DFT results

According to DFT-PBE, wurtzite zinc(II) oxide in P63mc, hexagonal has a V/N of 12.5 Å³ per atom. When it is measured, the volume is 11.90 Å³/atom (298 K, diffraction).
At the PBEsol+D3(BJ) level, monoclinic Ag7 Au1 Bi1 In1 in Pm, monoclinic shows a density of states N(E) averaged over approximately EF ± 0.2 eV of 0.287 states/eV per atom.
According to GLLB-SC, monoclinic Al3 As1 Ga1 Sb3 in Cm, monoclinic (-2% isotropic strain within the (100) plane) (remark: doubtful) has an electron effective mass of 0.11 m₀.
At the optB88-vdW level, ScTlS2 in P63/mmc (+5.4% shear strain between [0001] and [1-100]) shows a hole effective mass (harmonic mean over directions) of 0.341 m₀, a strain energy of 5.670 meV per atom and a shearing stress of 1.397 GPa.